DFT results

MgCu₂SnSe₃Te in Cm, No. 8 | hybrid DFT (HSE06) | calculated band gap: 0.95 eV
Te in Fmmm | rev-vdW-DF2 | calculated band gap: 0.00 eV [experiment: Te (hexagonal): band gap 0.32 eV (300 K, direct)]
Ba₂SrPbPt₂O₆ in Cm, No. 8, +0.8% (010) biaxial strain | DFT-PBEsol | calculated band gap: 0.39 eV
K₃SbSe₃ in R3m, No. 160, fixed K₃SbTe₃ cell | DFT (r2SCAN) | calculated band gap: 2.44 eV
Y₂Cu₂Zn in Immm, No. 71 | HSE03 | calculated band gap: 0.00 eV
FeCoAl₂ in Fm-3m, No. 225, external pressure of 10 GPa | BEEF-vdW | calculated band gap: 0.00 eV
cubic HgF₂ | hybrid DFT (HSE06) | calculated band gap: 2.63 eV
SrAl2O4 in Fd-3m | hybrid DFT (HSE06) | calculated band gap: 4.96 eV [experiment: SrAl2O4 (P21): band gap 6.5 eV]
Li₃PSe₄ in I-42m, No. 121 | HISS | calculated band gap: 3.48 eV
Ga₂BP₃ in P3m1, No. 156 | evGW0@r²SCAN | calculated band gap: 1.71 eV
Sc₄PAsBi₂ in P2/m, No. 10 | hybrid DFT (HSE06) | calculated band gap: 0.00 eV
In3Al2SbSe6 in C2/m | r²SCAN+SOC (remark: doubtful: the gap is so narrow that the bands may be crossed or inverted) | calculated band gap: 0.08 eV
Tl₃In₂P₃S₃ in Pmm2, No. 25 | B1WC | calculated band gap: 0.97 eV
BeCu₂GeSe₄ in I-4, No. 82 | r²SCAN+D3(BJ) | calculated band gap: 0.66 eV
Ga₃Te₂ in C2/m, No. 12 | DFT (LDA) | calculated band gap: 0.00 eV
Hf2CrMn3 in R-3m, +1.5% uniaxial strain along [1-100] | PBEsol+DMFT | calculated band gap: 0.00 eV